First-principles data

PBEsol predicts that C49 hafnium disilicide in Cmcm has a volume of 15.9 Å³ per atom. Measurements on it find a volume of 16.23 Å³/atom (diffraction). PBEsol predicts that AlInZn2O5 in P6_3/mmc (under biaxial strain of -1% in the (0001) plane) has a static permittivity of 10.0. WC predicts that AuTe2I in Pmma has a volume of 30.2 Å³ per atom. Experiment gives AuTe2I (Pmma) a volume of 30.24 Å³/atom (diffraction). rev-vdW-DF2 predicts that Ni3Pd2CoFe2 in C2/m (under biaxial strain of +1.6% in the (010) plane) has a density of states within about 0.2 eV of the Fermi level of 0.763 states/eV per atom, a spin polarisation near the Fermi level of -62.94 % and a largest spin moment on one atom of 2.896 μB. PBE predicts that Co9NbTaTi in P4mm (under biaxial strain of -1.6% in the (100) plane) has a lattice constant c of 10.65 Å, a density of 10.17 g/cm³, a mean distance to the nearest neighbour of 2.503 Å, a shortest distance from Ta to its first shell of neighbours of 2.522 Å, a longest distance from Ta to its first shell of neighbours of 2.577 Å and a strain normal to the (100) plane of 1.576 %. PBE gives Al4Cu2NiAg in Pmmm (under biaxial strain of +3% in the (001) plane) (remark: doubtful) an energy relative to the unstrained cell of 8.832 meV/atom. PET-OMat-S (machine-learned potential) predicts that In6ZrBa in P4/mmm has an energy of formation of -0.24 eV per atom. PBE gives molybdenum iron boride in P4/mbm (under uniaxial strain of +2% in the [100] direction) a net moment of 0.37 μB per atom. SevenNet-0 (machine-learned potential) predicts that SnZrBa2O6 in P4/mmm (under biaxial strain of +2.4% in the (110) plane) has a volume of 15.5 Å³ per atom. PET-OMat-S (machine-learned potential) predicts that NiTlCs2F6 in Fm-3m has a bulk modulus of 48 GPa. PBE gives AuCoMg in Amm2 (under 5 GPa pressure) a density of states at the Fermi level of 0.719 states/eV per atom, a spin polarisation near the Fermi level of -51.88 % and a largest spin moment on one atom of 1.555 μB. PBE predicts that Ge3Si5C4 in P3m1 has a lattice constant a of 3.446 Å, a lattice constant c of 17.45 Å, a density of 3.759 g/cm³, a mean distance to the nearest neighbour of 2.010 Å, a shortest distance from Si to its first shell of neighbours of 1.882 Å and a longest distance from Si to its first shell of neighbours of 2.369 Å.